Simulation summary

LaBi2O4I (P4/mmm); r2SCAN; volume 19.7 Å³ per atom; vs experiment: volume = 19.32 Å³/atom (diffraction)
yttrium oxyselenide (Y2O2Se) (P-3m1); r2SCAN; volume 17.3 Å³ per atom
GdBi4O8 (Cm); r2SCAN; volume 16.4 Å³ per atom
La6MgGe2S14 (P3); r2SCAN; volume 23.8 Å³ per atom
CsFeF3 (C2/c); r2SCAN+U; volume 16.3 Å³ per atom; vs experiment: CsFeF3 (P63/mmc): volume = 16.31 Å³/atom (diffraction)
sodium orthothioborate (Na3BS3) (C2/c); r2SCAN; volume 20.5 Å³ per atom; vs experiment: volume = 20.90 Å³/atom (diffraction)
Ba4Ir3O10 (P21/c); r2SCAN; volume 15.0 Å³ per atom; vs experiment: volume = 15.01 Å³/atom (diffraction)
AgCr(SO4)2 (C2/m); r2SCAN+U; volume 12.5 Å³ per atom
ZrTi3N4 (Cmmm); r2SCAN; volume 10.2 Å³ per atom
Sr3SnTe4 (P4/mmm); r2SCAN+rVV10; volume 35.9 Å³ per atom
Al2Sn(BO3)2F2 (I41/amd); r2SCAN; volume 13.9 Å³ per atom; vs experiment: volume = 13.78 Å³/atom (296 K, diffraction)
Ba2HfSe4 (I4/mmm); r2SCAN+rVV10; volume 30.8 Å³ per atom
CuPtO2 (Pmna); r2SCAN; volume 11.8 Å³ per atom
BaRh2SnAs (I4mm); r2SCAN; volume 23.4 Å³ per atom
Mg6SiO8 (Fm-3m); r2SCAN; volume 9.6 Å³ per atom
NaYP2S6 (P-1); r2SCAN; volume 22.7 Å³ per atom
Sr2MnSi2O7 melilite; r2SCAN+U; volume 14.2 Å³ per atom; vs experiment: volume = 14.21 Å³/atom (293 K, diffraction)
Hg3CdSe4 (Pmn21); r2SCAN+rVV10; volume 28.9 Å³ per atom
Ba3AsN (C2/m); r2SCAN+rVV10; volume 30.1 Å³ per atom
AgMnF4 (P21/c); r2SCAN+U; volume 13.0 Å³ per atom
BiSb3Se6 (P21/m); r2SCAN+rVV10; volume 28.4 Å³ per atom
Ti3SiN4 (Pm-3m); r2SCAN; volume 9.4 Å³ per atom
Ti3O (P-31c); r2SCAN; volume 13.5 Å³ per atom; vs experiment: volume = 13.72 Å³/atom (diffraction)
MnInAlSe4 (I-4); r2SCAN+rVV10; volume 26.4 Å³ per atom
CdCrF6 (R-3); r2SCAN+U; volume 13.3 Å³ per atom; vs experiment: volume = 13.42 Å³/atom (diffraction)
Ru2Al3 (I4/mmm); r2SCAN; volume 13.5 Å³ per atom
HfGe(BO3)2 (R-3); r2SCAN; volume 11.1 Å³ per atom
CrGeON (Pmc21); r2SCAN; volume 12.0 Å³ per atom
Na3SmBr6 (R-3); r2SCAN+rVV10; volume 31.0 Å³ per atom
KLiS (P4/nmm); r2SCAN; volume 21.5 Å³ per atom
BaLaCuS3 (Pnma); r2SCAN; volume 23.8 Å³ per atom
PdCrSbO6 (P42nm); r2SCAN+U; volume 10.7 Å³ per atom